{"compound": "NdPO₄", "space_group": "P2₁/c, No. 14", "method": "RPBE", "remark": "4f levels left out", "calculated minimum vertical gap between the valence and conduction bands [eV]": 5.68}
{"compound": "chalcopyrite AgInS2", "space_group": "I-42d", "system": "on the r2SCAN structure", "method": "an optimally tuned hybrid with spin-orbit coupling", "calculated minimum vertical gap between the valence and conduction bands [eV]": 1.77, "experimental value": "band gap = 1.87 eV (300 K)"}
{"compound": "Pb2VO2(SeO3)2Cl", "space_group": "P21", "system": "on the r2SCAN structure", "method": "B3LYP", "calculated minimum vertical gap between the valence and conduction bands [eV]": 2.95}
{"compound": "rock-salt BaSe", "system": "on the r2SCAN+rVV10 structure", "method": "PBE0", "calculated minimum vertical gap between the valence and conduction bands [eV]": 3.72, "experimental value": "smallest direct gap = 3.66 eV (NaCl structure, 2 K, at X)"}
{"compound": "3C-AlN", "method": "LAK", "calculated minimum vertical gap between the valence and conduction bands [eV]": 5.27, "experimental value": "AlN (F-43m): smallest direct gap = 5.93 eV (film, spectroscopic ellipsometry)"}
{"compound": "K₃SmGa₃B₁₂S₁₂I", "space_group": "P6₃22, No. 182", "system": "on the r2SCAN structure", "method": "r²SCANh", "remark": "4f levels left out", "calculated minimum vertical gap between the valence and conduction bands [eV]": 3.40, "experimental value": "optical gap = 2.35 eV (diffuse reflectance)"}
{"compound": "cubic spinel CdCr₂O₄", "method": "r²SCAN+rVV10", "calculated minimum vertical gap between the valence and conduction bands [eV]": 2.44}
{"compound": "La₃CuO₂S₃", "space_group": "Pnma, No. 62", "method": "HSE", "calculated minimum vertical gap between the valence and conduction bands [eV]": 1.86}
{"compound": "Zn2Mo3O8", "space_group": "P63mc", "system": "on the r2SCAN+U structure", "method": "HSE06 with spin-orbit coupling", "calculated minimum vertical gap between the valence and conduction bands [eV]": 2.91, "experimental value": "smallest direct gap = 1.9 eV (single crystal, photoelectrochemical photocurrent spectrum)"}
{"compound": "InI", "space_group": "Cmcm, No. 63", "system": "on the r2SCAN+rVV10 structure", "method": "PBE0", "calculated minimum vertical gap between the valence and conduction bands [eV]": 2.18}
{"compound": "SrCd₂Sb₂", "space_group": "P-3m1, No. 164", "system": "on the r2SCAN+rVV10 structure", "method": "GLLB-SC", "calculated minimum vertical gap between the valence and conduction bands [eV]": 0.25}
{"compound": "cubic PbF₂", "method": "HSE06, corrected for spin-orbit coupling", "calculated minimum vertical gap between the valence and conduction bands [eV]": 5.48, "experimental value": "band gap = 5.84 eV (298 K, reflectance)"}
{"compound": "δ-CsPbI3", "space_group": "Pnma", "system": "on the r2SCAN+rVV10 structure", "method": "PBE0", "calculated minimum vertical gap between the valence and conduction bands [eV]": 3.90}
{"compound": "PbVO3Cl", "space_group": "Pnma", "method": "B3LYP", "calculated minimum vertical gap between the valence and conduction bands [eV]": 3.91, "experimental value": "band gap = 2.25 eV (powder, diffuse reflectance)"}
{"compound": "wolframite-type FeWO₄", "system": "on the r2SCAN+U structure", "method": "HISS", "calculated minimum vertical gap between the valence and conduction bands [eV]": 3.35}
{"compound": "HgIn2Se4", "space_group": "I-4", "system": "on the r2SCAN+rVV10 structure", "method": "HISS", "calculated minimum vertical gap between the valence and conduction bands [eV]": 1.76, "experimental value": "band gap = 1.45 eV"}